formula, space group, case, experiment, method, remark, result
Cs₂BaCd₂O₄, "C2/m, monoclinic", -, -, r2SCAN meta-GGA, without LO-TO splitting, highest Γ-point phonon frequency 479 cm^-1
SnGe₂SiO₈, "P-4, tetragonal", -, -, DFT (PBEsol), without LO-TO splitting, highest Γ-point phonon frequency 982 cm^-1
RbRaF6, Pm-3, +1% uniaxial strain along [001], -, PET-MAD-S 1.6 (machine-learned potential), -, strain energy -2.126 meV atom⁻¹; uniaxial tensile stress (negative in compression) -1.510 GPa
Ag₂CdGeS₃Se, "Cm, monoclinic", -, -, SevenNet-0 (machine-learned potential), -, atomic volume 25 Å^3/atom
TiAuAl2, P4/mmm, -, -, WC, -, density of states N(E) averaged over approximately EF ± 0.2 eV 0.478 states/eV per atom; average Fermi velocity 4.901 10⁵ m/s
cubic Laves phase TiCo₂, -, -, a = 6.692 Å (MgCu2 type (C15)), r2SCAN meta-GGA, -, unit cell dimension a 6.578 angstrom; density ρ 7.734 g cm⁻³; average nearest-neighbor distance 2.460 angstrom; mean Co–neighbor distance (6 nearest neighbors) 2.326 angstrom
AgAuCl4, C2/c, "+2% biaxial strain in the (001) plane, other dimensions held", -, rVV10, -, strain energy 2.577 meV atom⁻¹; average in-plane stress (tensile positive) 0.777 GPa
MgHgSeTe, "P3m1, trigonal", -, -, HSE06 hybrid DFT, -, me* 0.08 m_e
Mn₃ZnS₂Te₂, "Pm, monoclinic", -, -, DFT (PBEsol), -, magnetic moment 0.0 μB per atom
ordered Cd₀.₂₅Zn₀.₇₅Se, "P-4m2, tetragonal", -, "Cd0.25Zn0.75Se (alloy, F-43m): band gap 2.46 eV (film, 15 K, photoluminescence)", HSE12+SOC, -, computed bandgap 2.2 eV
KTe, "Pbam, orthorhombic", -, KTe (P63/mmc): volume 42.70 Å³/atom (diffraction), DFT-LDA, -, atomic volume 32 Å^3/atom
SnSi2Ge, Cm, -, -, HSE06 hybrid DFT, -, formation energy from the elements 0.1 eV/atom
Ta4Nb3, P6/mmm, -2.4% biaxial strain in the (0001) plane, -, PBEsol+DMFT, -, maximum dynamically screened moment of a d shell in the paramagnetic state 0.065 Bohr magnetons; max. instantaneous d moment 1.714 Bohr magnetons; quasiparticle mass enhancement 1.029
Sr₃Ca₃Pt₃Ag₂Au, "C2, monoclinic", +2.4% equibiaxial strain in (100), -, r²SCAN+SOC, -, atomic volume 27 Å^3/atom
HgGaBr₄, "P-1, triclinic", -, -, r²SCAN+D3(BJ), -, lowest zone-center optical phonon frequency (negative if imaginary) 23.78 cm^-1
AlB₃NAs₃, "Pm, monoclinic", -, -, HSE06 hybrid DFT, -, computed bandgap 0.0 eV